{"formula": "demicheleite-(I) (BiSI)", "xc": "r2SCAN+rVV10 with independent particles and r2SCAN+rVV10's gap, at long wavelengths", "zero-frequency birefringence at the independent-particle level": 0.415, "n(0) (IPA)": 3.12}
{"formula": "TlScS2", "sg": "R-3m", "case": "temperature: 600, bands: hse06, carriers: electrons, doping: 19", "xc": "perturbation theory (r2SCAN)", "electronic contribution to the dielectric constant as entered in AMSET": 8.0}
{"formula": "LaW3O9", "sg": "P-3m1", "xc": "r²SCAN", "ρ [g/cm³]": 7.97, "formation energy ΔEcp relative to the most competing phases [meV atom⁻¹]": 17, "E_coh [eV per atom]": 6.70, "D(EF) [per eV per atom]": 0.21}
{"formula": "YTiSi3", "sg": "P63/mmc", "xc": "r²SCAN", "calculated energy band gap [eV]": 0.00}
{"formula": "TmRuGe", "sg": "Pnma", "xc": "r²SCAN", "cell volume per atom [Å^3/atom]": 18.0}
{"formula": "K4Cl", "sg": "P-3m1", "xc": "phonons alone in PBEsol, at 300 K", "electron mean free path at 300 K [nm]": 26.3}
{"formula": "BN", "sg": "P63/mmc", "xc": "r²SCAN", "cell volume per atom [Å^3/atom]": 9.3, "measured": "volume = 9.04 Å³/atom (diffraction)"}
{"formula": "Rb2SrMgI6", "sg": "Cmc21", "xc": "r²SCAN", "cell volume per atom [Å^3/atom]": 48.0}